{"formula": "Zr₄NiCo", "sg": "I422", "xc": "mBEEF", "volume [Å³ per atom]": 17.9}
{"formula": "CaLiAs", "sg": "I4/mmm", "xc": "r2SCAN", "energy of formation [eV per atom]": -1.06}
{"formula": "Lu₃HfPd₄", "sg": "Cm", "case": "uniaxial [001] strain of -0.8%", "xc": "PET-OMat-S (machine-learned potential)", "remark": "without LO-TO splitting", "top optical phonon [cm⁻¹]": 156}
{"formula": "WPt5", "sg": "P2/m", "xc": "MACE-MPA-0 (machine-learned potential)", "volume [Å³ per atom]": 15.6}
{"formula": "half-Heusler CuMgBi", "sg": "F4̄3m", "case": "3 GPa", "xc": "HSE06", "density of states within about 0.2 eV of the Fermi level [states/eV per atom]": 0.134}
{"formula": "CaPt2BP", "sg": "I4mm", "case": "on the lattice of CaCo2BP", "xc": "HSE06", "computed band gap [eV]": 0.00}
{"formula": "BeZnSn₂As₄", "sg": "I4̄", "xc": "PBEsol", "volume [Å³ per atom]": 23.4}
{"formula": "PtGa", "sg": "P6₃/mmc", "xc": "OFR2", "remark": "doubtful", "mean Fermi velocity [10⁵ m/s]": 10.25}
{"formula": "Ag₂Cu₃Al₂", "sg": "C2/m", "xc": "optB88-vdW", "remark": "doubtful: it includes the strain energy of another functional's geometry", "energy of formation [eV per atom]": -0.10}
{"formula": "Cs3Rb3Cl2Br4", "sg": "C2", "xc": "LDA", "remark": "doubtful: it includes the strain energy of another functional's geometry", "energy of formation [eV per atom]": -2.01}
{"formula": "Mo₂GaC MAX phase", "sg": "P6₃/mmc", "xc": "LDA", "computed band gap [eV]": 0.00, "observed": "band gap = 0 eV (a metal, no gap)"}
{"formula": "NbWTiC₃", "sg": "P3m1", "xc": "PET-MAD-S 1.6 (machine-learned potential)", "lowest optical phonon at the zone centre (negative if imaginary) [cm⁻¹]": 89.31}
{"formula": "GaAl₃BAs₅", "sg": "R3m", "xc": "PBEsol", "volume [Å³ per atom]": 21.0}
{"formula": "magnesium zirconate (MgZrO₃)", "sg": "R3̄", "xc": "PBEsol", "remark": "doubtful", "lattice thermal conductivity along the c axis at 300 K [W/(m K)]": 8.482}
{"formula": "CdZrZn₂", "sg": "P4/mmm", "xc": "r2SCAN", "energy of formation [eV per atom]": -0.16}
{"formula": "TiMoSi₄C₆", "sg": "Pmm2", "xc": "PBEsol", "lowest optical phonon at the zone centre (negative if imaginary) [cm⁻¹]": 87.28}
{"formula": "CdAt₂", "sg": "P4₂/nmc", "xc": "rVV10", "energy of formation [eV per atom]": -0.59}
{"formula": "ordered Sn₀.₇₅Si₀.₂₅O₂", "sg": "R3̄", "xc": "optB86b-vdW", "computed band gap [eV]": 1.45}
{"formula": "CrSnO₂", "sg": "P6₃/mmc", "xc": "HISS", "computed band gap [eV]": 0.00}
{"formula": "CsNaCdO₂", "sg": "C2/m", "xc": "r²SCAN+rVV10", "volume [Å³ per atom]": 18.5}
{"formula": "TiIrAs", "sg": "F4̄3m", "case": "with the lattice vectors of TiCoAs", "xc": "HSE06", "computed band gap [eV]": 1.92}
{"formula": "Pb₂Fe₂OS₂F₂", "sg": "I4/mmm", "case": "4 GPa", "xc": "r2SCAN", "remark": "doubtful: two programs disagree under PBEsol", "net moment [μB per atom]": 0.89}
{"formula": "SnSi₅", "sg": "C2/m", "xc": "PBEsol", "remark": "doubtful: the gap is so narrow that the bands may be inverted", "mean electron mass [electron masses]": 0.27}
{"formula": "VIr₃", "sg": "P6₃/mmc", "xc": "LDA", "remark": "doubtful: it includes the strain energy of another functional's geometry", "energy of formation [eV per atom]": -0.52}
{"formula": "TiPd₃Si₈", "sg": "Pm3̄m", "xc": "HSE06", "volume [Å³ per atom]": 16.3}
{"formula": "CaYZn2", "sg": "Fm-3m", "xc": "HSE12s+SOC", "computed band gap [eV]": 0.00}
{"formula": "Hf₂ZrGa₃Al₆", "sg": "Fmmm", "xc": "MACE-MPA-0 (machine-learned potential)", "bulk modulus [GPa]": 104}
{"formula": "cadmium orthosilicate (Cd₂SiO₄)", "sg": "I4̄2d", "xc": "B1WC", "computed band gap [eV]": 2.98}
{"formula": "In₄NSb₂As", "sg": "Pmm2", "xc": "PBEsol", "density of states within about 0.4 eV of the Fermi level [states/eV per atom]": 0.232, "shear modulus (Hill average) [GPa]": 19.62, "Young's modulus (Hill average) [GPa]": 52.63, "highest zone-centre vibration of the computed cell [cm⁻¹]": 450.5, "energy of mixing from In4NAs3 and In4NSb3 in the Pmm2 structure [meV/atom]": 32.87, "Poisson's ratio (Hill average)": 0.341}
{"formula": "In2BiSbSe4", "sg": "P2/m", "case": "+1.6% biaxial strain in the (001) plane", "xc": "PBEsol", "volume [Å³ per atom]": 27.0}
{"formula": "Gd₃CsNa₂S₆", "sg": "C2/m", "xc": "r2SCAN", "remark": "without LO-TO splitting", "top optical phonon [cm⁻¹]": 282}
{"formula": "SnSi₂", "sg": "I4₁/amd", "case": "(001)-plane biaxial strain: -2.25%, cell clamped out of plane", "xc": "r2SCAN", "energy relative to the unstrained cell [meV/atom]": 13.82, "mean in-plane stress, positive in tension [GPa]": -4.209}